Simulation summary

At the SevenNet-l3i5 (machine-learned potential) level, YNi2In4 (space group I4/mmm) shows a mean atomic volume of 20.0 A^3/atom.
According to DFT-r2SCAN, Sn2HfGeN4 (space group Cm) has a mean atomic volume of 15.4 A^3/atom.
According to DFT-PBEsol, TiWCoCu (space group Pmmm) (+1% uniaxial strain parallel to [001]) has a mean atomic volume of 13.0 A^3/atom.
At the DFT-PBEsol level, TiPdAl (space group P-62m) shows a mean atomic volume of 15.2 A^3/atom.
At the MACE-MPA-0 (machine-learned potential) level, Ge2N2O (space group Cmc21) shows a mean atomic volume of 14.2 A^3/atom. In the lab, Ge2N2O (Cmc21) shows a volume of 13.68 Å³/atom (diffraction).
According to PET-OMAD-S (machine-learned potential), In2Al2N3P (space group Pmm2) has a mean atomic volume of 14.8 A^3/atom.
At the r2SCAN+D4 level, MgCd4Se5 (space group R3m) shows a mean atomic volume of 28.0 A^3/atom.
At the BEEF-vdW level, MgCd4Te5 (space group I-4m2) shows a mean atomic volume of 36.8 A^3/atom.
According to vdW-DF-cx, AlSiCN (space group P3m1) has a mean atomic volume of 10.6 A^3/atom.
At the PET-OMAD-S (machine-learned potential) level, ScHfP2 (space group I41/amd) shows a mean atomic volume of 17.6 A^3/atom.
According to DFT-HSE06, AcSCl (space group F-43m) (+1% isotropic strain within the (111) plane) has a mean atomic volume of 29.3 A^3/atom.
At the SevenNet-0 (machine-learned potential) level, FePtCoNi5 (space group P4/mmm) shows a mean atomic volume of 11.6 A^3/atom.
According to DFT-PBEsol, PtSe (space group R3m) (+1% biaxial strain in the (0001) plane) has a mean atomic volume of 19.0 A^3/atom.
According to DFT-r2SCAN, TiCr2 (space group Fd-3m) (-3% biaxial strain in the (001) plane) has a mean atomic volume of 12.9 A^3/atom. Experiment gives unstrained TiCr2 (P63/mmc) a volume of 14.05 Å³/atom (diffraction).
At the PET-OMat-S (machine-learned potential) level, Hg4STe3 (space group Cm) shows a mean atomic volume of 34.3 A^3/atom.
At the HSE03 level, MnCo7 (space group Fm-3m) shows a mean atomic volume of 12.0 A^3/atom.